Computed values

At the DFT-r2SCAN level, Au3 Ge4 Ir1 Sr2 (space group P-4m2) shows a reflectance (450 nm) of 42 %, a reflectance (550 nm) of 50 %, a reflectance (633 nm) of 61 % and a reflectance (650 nm) of 63 %. According to DFT-r2SCAN, Al1 Ni1 Pt2 (space group Cmmm) has a plasma frequency of 5.20 eV, a rms Fermi velocity of 4.99 ×10⁵ m/s, a resistivity times mean free path of 10.2 ×10⁻¹⁶ Ω m², a lowest plasma frequency of 4.55 eV, a highest plasma frequency of 6.11 eV and a resistivity times mean free path along best axis of 8.33 ×10⁻¹⁶ Ω m². At the DFT-r2SCAN level, Ce1 O16 Zr7 (space group P1) shows a nearest neighbours (Zr–O) of 2.02 Å and a nearest neighbours (Ce–O) of 2.16 Å. According to DFT-r2SCAN, Ce1 Ge1 Rh1 (space group Pnma) has a volume of 19.8 Å³/atom. Experiment gives it a volume of 19.69 Å³/atom (diffraction).